Simulation summary

| compound | symmetry | case | functional | remark | result | measured |
|---|---|---|---|---|---|---|
| CdRb2Se2O6 | #166 | S_Se, 1 of 6 replaced | PBEsol | - | calculated maximum bandgap in the neighbourhood of the Fermi energy 3.406 eV; calculated energy of the lowest unoccupied state relative to the highest occupied state 3.406 eV | undoped CdRb2Se2O6 (R-3m): band gap = 4.75 eV (powder, UV-vis diffuse reflectance) |
| B3NPAs | #8 | - | PET-MAD-S 1.6 (machine-learned potential) | - | ΔHf -0.16 eV/atom | - |
| Cs3TeO4F | #215 | neutral F_i, 36 atoms/cell | HSE06 | - | largest host-atom relaxation distance 1.816 angstrom | - |
| AgBaF6 (11-20) | #166 | 3.8 Å thick | PBEsol | - | calculated electronic band gap 0.00 eV | - |
| Cu2Au3Zr3 (10-10) | #189 | 11.9 Å thick | r2SCAN+D3(BJ)-ATM | - | calculated electronic band gap 0.00 eV | - |
| Y2CF2 (11-20) | #164 | 7.3 Å thick | HSE06 | - | conduction band minimum below the vacuum level 1.52 eV | - |
| MnP4 | Cc | Ru substituting for Mn (site 2 of 2), 1 in 8 | WC | doubtful: it includes the strain energy of another functional's geometry | substitution energy 0.30 eV | - |
| RhFeTa4 | #124 | - | SevenNet-0 (machine-learned potential) | - | mean atomic volume 16.4 Å^3/atom | - |